DFT results

At the MACE-MPA-0+D3(BJ) (machine-learned potential) level, BaP2O4H4 in Ccce, no. 68 ([001] axis strained uniaxially by -1%) shows a volume per atom of 14 Å³/atom. As measured, unstrained BaP2O4H4 (Ccce) has a volume of 13.64 Å³/atom (296 K, diffraction). According to PBEsol, Ag2Zn3In3 in R32 has a volume per atom of 19 Å³/atom. At the HSEsol level, Ta3Co7FeAl in P3m1, no. 156 shows a volume per atom of 13 Å³/atom. According to PBEsol, Hf6PtSn in P3, no. 143 has a volume per atom of 20 Å³/atom. At the N12 level, InGa3As2Bi2 in Pmm2 shows a volume per atom of 29 Å³/atom. At the HSE06 level, Ta2IrAl5 in C2/m, no. 12 ([010] axis strained uniaxially by +1.2%) shows a volume per atom of 16 Å³/atom. According to PBEsol, CoPdPt6Ge4 in Pm has a volume per atom of 15 Å³/atom. According to PBEsol, NbZrAl4 in F-43m, no. 216 has a volume per atom of 16 Å³/atom. At the MEAM (force field) level, CSi4 in Imm2 (+4.5% biaxial strain in the (001) plane) shows a volume per atom of 17 Å³/atom. At the rigid-ion Morse (force field) level, CaIrO3-type iron(III) oxide ((010) plane strained biaxially by +1.2%) shows a volume per atom of 9 Å³/atom. As measured, unstrained Fe2O3 (R-3c) has a volume of 10.04 Å³/atom (diffraction). According to PBEsol, CdHg3S2Te2 in R3m, no. 160 ([1-100] axis strained uniaxially by -2%) has a volume per atom of 30 Å³/atom. At the rev-vdW-DF2 level, SbNSe in P21/c shows a volume per atom of 31 Å³/atom. At the SevenNet-0 (machine-learned potential) level, Cs2BaCdAs2 in C2, no. 5 shows a volume per atom of 40 Å³/atom. At the SCAN+rVV10 level, In2Al6As7P in P3m1, no. 156 shows a volume per atom of 24 Å³/atom. According to PET-OMat-S (machine-learned potential), Sr2Ni4Mg3Zn3 in P6/mmm, no. 191 has a volume per atom of 19 Å³/atom. At the PBEsol level, Ni4CuAgIn6 in P2/m, no. 10 shows a volume per atom of 18 Å³/atom. According to PBEsol, Ba4AgAu2Bi in R3m, no. 160 (R3m ordered phase, 75% dissimilar pairs) has a volume per atom of 33 Å³/atom. At the LDA level, NpTe in Fm-3m shows a volume per atom of 28 Å³/atom. According to PBEsol, Co2AlSn2 in P-3m1 (+1% biaxial strain in the (10-10) plane) has a volume per atom of 16 Å³/atom. According to r2SCAN+rVV10, ZrCrSb in Pnma, no. 62 has a volume per atom of 20 Å³/atom. At the PBEsol level, Ta4RuCo7 in P2/m (+1.2% biaxial strain in the (001) plane) shows a volume per atom of 13 Å³/atom. According to PET-MAD-S 1.6 (machine-learned potential), Sn2C in Fm-3m, no. 225 has a volume per atom of 20 Å³/atom. According to PET-OMat-S (machine-learned potential), MoC in P63/mmc has a volume per atom of 10 Å³/atom. At the HISS level, CaCuO2 in Cmmm shows a volume per atom of 12 Å³/atom.